Calculated properties

At the DFT (LDA) level, rhombohedral TiPS3 in R-3, #148 shows a magnetization M of 0.07 μB/atom.

According to r2SCAN+rVV10, orthorhombic TaZrTi2Si4 in Pmmm, #47 has a mean density of states in a window of roughly ±0.2 eV centred on EF of 0.514 states/eV per atom.

According to GFN1-xTB (tight binding), orthorhombic In6P5As in Pmm2, #25 has a Hill shear modulus of 21.89 GPa and a Hill-averaged Young's modulus of 59.05 GPa.

According to MS2, rhombohedral LiGaSTe in R3m, #160 has an average electron effective mass of 0.28 m_e.

Measurements on CdS (P63mc) find a bulk modulus of 62 GPa. At the DFT-r2SCAN level, rock-salt cadmium monosulfide in Fm-3m, #225 shows a bulk modulus of 83 GPa.

At the RPBE level, hexagonal Li9Pb4 in P63/mmc, #194 (remark: doubtful: it includes the strain energy of another functional's geometry) shows a heat of formation of -0.26 eV/atom.

At the PET-OMAD-S (machine-learned potential) level, orthorhombic ZrNbSi2 in Pmmm, #47 shows a bulk modulus of 150 GPa.

According to DFT-PBEsol, monoclinic Tl2Cu2Cl3Br3 in Cm, #8 has a heat of formation of -0.65 eV/atom.